DFT results

| Compound | Symmetry | Case | experiment | Method | Remark | Result |
|---|---|---|---|---|---|---|
| CuS2Y | P2/m, monoclinic | - | - | r2SCAN | - | a-axis length 6.159 angstrom; b 3.905 angstrom; c lattice constant 6.793 angstrom; density ρ 4.402 g/cc; mean nearest-neighbor separation 2.423 angstrom; β (conventional cell) 90.41 ° |
| GaV5 | Cmmm, orthorhombic | - | - | PBEsol | - | lowest zone-center optical phonon frequency (negative if imaginary) 132.6 cm-1 |
| Lu3InO4F4 | P1 | - | - | PBEsol | doubtful | harmonic mean of the directional hole effective masses 1.802 m_0 |
| BiBrS | P2_1/m, monoclinic | (100)-plane biaxial strain: +0.8% | BiBrS (Pnma): smallest direct gap 2.03 eV (film, photothermal deflection spectroscopy) | LDA | - | calculated minimum direct energy gap 1.730 eV |
| BiLiOSe | P4/nmm, tetragonal | - | - | r2SCAN+D3(BJ) | - | calculated minimum direct energy gap 1.803 eV |
| AgCaGa2Si | Imm2, orthorhombic | with the lattice vectors of CaCuGa2Si | - | LDA | - | calculated VBM–CBM gap 0.00 eV |
| Mo5W | Cmmm, orthorhombic | - | - | SevenNet-l3i5 (machine-learned potential) | - | average volume per atom 16.0 Å^3/atom |
| GeSe | R-3m | +2.4% shear strain between [1-100] and [11-20] | - | LDA | - | elastic strain energy 1.800 meV atom⁻¹; τ_shear 1.070 GPa |
| AlInZr8 | P4/m, tetragonal | - | - | r2SCAN | - | a-axis length 7.252 angstrom; c lattice constant 4.227 angstrom; density ρ 6.509 g/cc; mean nearest-neighbor separation 3.059 angstrom |
| Ta2Mn2Ir3Rh | Fmmm | - | - | HSE12 | - | lowest zone-center optical phonon frequency (negative if imaginary) -81.23 cm-1 |
| Br2Cl4InLiRb2 | P-1, triclinic | - | - | HSE06 | - | calculated minimum direct energy gap 4.429 eV |
| C2GeSi2Sn | P3m1, trigonal | - | - | PET-OMat-S (machine-learned potential) | - | ΔEf 0.47 eV atom⁻¹ |